We ran CHGNet 0.3.0 (machine-learned potential) on chalcopyrite copper gallium diselenide [I-42d, tetragonal] (+1% [110] uniaxial strain) and found that its volume is 22.6 Å³ per atom. In the lab, unstrained CuGaSe2 (I-42d) shows a volume of 21.76 Å³/atom (293 K, diffraction).

When ilmenite sodium antimonate [R-3, rhombohedral] ((0001)-plane biaxial strain: -1%) is calculated with PBEsol, the volume is 13.0 Å³ per atom. Measurements on unstrained NaSbO3 (R-3) find a volume of 12.92 Å³/atom (diffraction).

We ran LDA on h-boron nitride [P6_3/mmc, hexagonal] and found that its volume is 8.7 Å³ per atom. In the lab, it shows a volume of 9.04 Å³/atom (diffraction).

When tetragonal Hf2TaC3 [I4/mmm, tetragonal] is calculated with LDA, the volume is 11.5 Å³ per atom.

We ran PBEsol on hexagonal zinc silicon nitride (ZnSiN2) [P-6m2, hexagonal] and found that its volume is 10.0 Å³ per atom.

We ran PBE on rhombohedral ZnSiCl6 [R-3, rhombohedral] and found that its volume is 21.5 Å³ per atom.

When trigonal PdCo [P-3m1, trigonal] is calculated with PBEsol, the volume is 12.7 Å³ per atom.

When hexagonal hafnium diboride (under 16 GPa pressure) is calculated with MS2, the volume is 9.2 Å³ per atom. In the lab, HfB2 (P6/mmm) at ambient pressure shows a volume of 9.90 Å³/atom (diffraction).

When tetragonal TlGaBi2 [P4/mmm, tetragonal] (under 3 GPa pressure) is calculated with PET-MAD-S 1.6 (machine-learned potential), the volume is 27.3 Å³ per atom.

When cubic BaGd [Pm-3m, cubic] ((001)-plane biaxial strain: +2%) is calculated with SevenNet-0 (machine-learned potential), the volume is 45.0 Å³ per atom.

When monoclinic ScAlSi2O7 [C2, monoclinic] is calculated with SevenNet-l3i5 (machine-learned potential), the volume is 10.7 Å³ per atom.

When antifluorite Mg2Sn [Fm-3m] is calculated with optB88-vdW, the volume is 26.4 Å³ per atom. Experimentally, it has a volume of 25.80 Å³/atom (diffraction).

When orthorhombic Fe6Co5Ni [Cmmm, orthorhombic] ((001)-plane biaxial strain: +0.5%) is calculated with r2SCAN, the volume is 11.5 Å³ per atom.

We ran LDA on trigonal AlIn2N3 [P-3m1, trigonal] and found that its volume is 10.9 Å³ per atom.

When monoclinic In2GaAl2P5 [Cm, monoclinic] is calculated with PET-MAD-S 1.6 (machine-learned potential), the volume is 22.4 Å³ per atom.

We ran SevenNet-0 (machine-learned potential) on A15 V3Pt [Pm-3n] and found that its volume is 14.0 Å³ per atom. As measured, it has a volume of 13.95 Å³/atom (diffraction).

When Li2BiVS6 [R-3] is calculated with PET-OMat-S (machine-learned potential), the volume is 20.1 Å³ per atom.

We ran PBEsol on tetragonal AgInSn [I4mm, tetragonal] and found that its volume is 22.3 Å³ per atom.

When tetragonal W5Co3Pt2 [P4/mmm, tetragonal] is calculated with LDA, the volume is 13.4 Å³ per atom.

When rhombohedral Zn2PbGeO6 [R3, rhombohedral] is calculated with PBE, the volume is 11.4 Å³ per atom.

We ran PBE on tetragonal SnZr2CGe2 [I-4m2, tetragonal] ((001)-plane biaxial strain: -1.5%) and found that its volume is 24.1 Å³ per atom.

When tetragonal ZnCd3Se4 [I-42m, tetragonal] (-1.6% [110] uniaxial strain) is calculated with LDA, the volume is 22.6 Å³ per atom.

We ran PBE on orthorhombic Mg3AsBi [Cmme, orthorhombic] (under 1 GPa pressure) and found that its volume is 26.6 Å³ per atom.

We ran PET-OMat-S (machine-learned potential) on hexagonal NiSe [P63/mmc] (-2% biaxial strain in the (0001) plane) and found that its volume is 15.1 Å³ per atom. In the lab, unstrained NiSe (P63/mmc) shows a volume of 15.55 Å³/atom (diffraction).